DFT results

Calculations on AsAuBaSr in F-43m (in the unit cell of BaSrAuSb) with DD-r²SCANH yield a calculated smallest direct gap of 1.366 eV. With DD-r²SCANH, we obtain for Br3ClCs2Hg in Immm (-0.5% equibiaxial strain in (100)) a calculated smallest direct gap of 4.359 eV. With HSE12s, we obtain for As4In4SZn in R3m (in the unit cell of ZnIn4P4S) a calculated smallest direct gap of 0.880 eV. Calculations on Cd2MgO3 in P3m1 with r²SCAN0 yield a calculated smallest direct gap of 2.527 eV. Calculations on Ca4O5Zn in I4 (sheared by +1.8% between the [001] and [110] axes) with HSE06 yield a calculated smallest direct gap of 4.878 eV, a strain-induced change in total energy of 1.003 meV/atom and a τ of 1.367 GPa. With LDA, we obtain for Br6CaLaNa in P3 (-1.5% equibiaxial strain in (11-20)) a calculated smallest direct gap of 3.154 eV. Calculations on AsCa2PS6 in R3 with HSE06+D3 yield a calculated smallest direct gap of 3.561 eV. With HISS, we obtain for Al2Ga3N4P in Cm (-1% equibiaxial strain in (010)) a calculated smallest direct gap of 2.213 eV, a strain-induced change in total energy of 3.067 meV/atom and an average in-plane normal stress (+ tensile, − compressive) of -4.076 GPa. With B1WC, we obtain for CaGeO8P2 in C2/m a calculated smallest direct gap of 6.094 eV. Calculations on AsO3Sc in R3m (in the unit cell of YAsO3) with DD-RSH-CAM+SOC yield a calculated smallest direct gap of 6.737 eV. With HSE06, we obtain for yttrium sulfide in Fddd a calculated smallest direct gap of 2.719 eV. When Y2S3 (monoclinic, P21/m) is measured, the band gap is 2.58 eV. Calculations on Ga2SSi in I-42d (-1% axial strain in the [100] direction) with HSE06 yield a calculated smallest direct gap of 2.208 eV, a strain-induced change in total energy of 0.466 meV/atom and a uniaxial stress (tension positive) of -0.680 GPa. Calculations on InAl5N4As2 in R3 with LDA yield a calculated smallest direct gap of 1.377 eV. Calculations on HgS2Zn in R3m with r²SCAN+D3(BJ)-ATM yield a calculated smallest direct gap of 0.615 eV. Calculations on AlLuO7Si2 in C2 with PBE0 yield a calculated smallest direct gap of 7.487 eV. Calculations on CaPdF6 in Fm-3m with LC-ωPBE yield a calculated smallest direct gap of 10.20 eV. With B1WC, we obtain for TlCl2Br in Cm a calculated smallest direct gap of 3.020 eV. Calculations on BiCuSr in I41md with HISS (remark: doubtful) yield a calculated smallest direct gap of 0.536 eV. Calculations on InSb in P42/mnm with M06-2X yield a calculated smallest direct gap of 2.836 eV. Measurements on InSb (zincblende, F-43m) find a band gap of 0.17 eV (300 K). With LDA, we obtain for AlF6Sc in Fm-3m a calculated smallest direct gap of 6.892 eV. With HSE06, we obtain for In4AlPAs4 in Imm2 (+3% uniaxial strain along [100], other dimensions held) a calculated smallest direct gap of 0.697 eV, a strain-induced change in total energy of 8.265 meV/atom and a uniaxial stress (tension positive) of 3.226 GPa. Calculations on HfAuAl in F-43m with HSE12s yield a calculated smallest direct gap of 1.018 eV. With evGW0@r²SCAN, we obtain for InN2Sc in I-42d (in the unit cell of InGaN2) a calculated smallest direct gap of 3.724 eV. Calculations on CsAg2TlCl4 in P2/m (on the lattice of CsK2TlCl4) with AK13 yield a calculated smallest direct gap of 4.246 eV. With DD-PBE0, we obtain for AlGaS2Se in Cm (-2.4% axial strain in the [010] direction) a calculated smallest direct gap of 3.248 eV. Calculations on HfSSe3Sn in Cm with GW (G₀W₀@r²SCAN) yield a calculated smallest direct gap of 1.919 eV. With PBE0, we obtain for gallium(III) selenide in Pnma a calculated smallest direct gap of 2.788 eV. As measured, Ga2Se3 (α, sphalerite, F-43m) has a smallest direct gap of 2.1 eV. With HSE06, we obtain for LiCa2AgCl6 in R3 a calculated smallest direct gap of 5.308 eV. Calculations on AsB2Sb in P-4m2 (-1.5% axial strain in the [001] direction) with DD-r²SCANH yield a calculated smallest direct gap of 1.326 eV. Calculations on tantalum pentoxide in Cmmm ((010) biaxial strain, ε∥ = +2.4%, ε⊥ = 0) with PBEsol yield a calculated smallest direct gap of 2.513 eV. As measured, unstrained Ta2O5 (Amm2) has a band gap of 4.0 eV (powder, diffuse reflectance). With HSE06, we obtain for silver aluminate in Pna21 (sheared by +2.4% between the [001] and [010] axes) a calculated smallest direct gap of 2.647 eV. With ωB97X, we obtain for half-Heusler GeHfPt in F-43m (under an applied pressure of 15 GPa) a calculated smallest direct gap of 7.197 eV.